Ba6Al4(B6O13)(B6O14)(BO3)2 (P-1): calculated and measured properties

Volume. Calculations give 12.61 Å³/atom with PBE+D3, 11.96 Å³/atom with DFT (LDA), 12.62 Å³/atom with PBE0, 12.56 Å³/atom with DFT (r2SCAN), 12.26 Å³/atom with HSE06+D3, 12.49 Å³/atom with r²SCANh, 12.48 Å³/atom with vdW-DF3-opt2, 13.06 Å³/atom with BEEF-vdW, 12.95 Å³/atom with DFT (PBE), 12.44 Å³/atom with DFT (PBEsol), 12.63 Å³/atom with hybrid DFT (HSE06), 13.24 Å³/atom with vdW-DF2, 12.47 Å³/atom with SCAN and 12.53 Å³/atom with MS2. Experiment gives 12.44 Å³/atom (290 K, diffraction).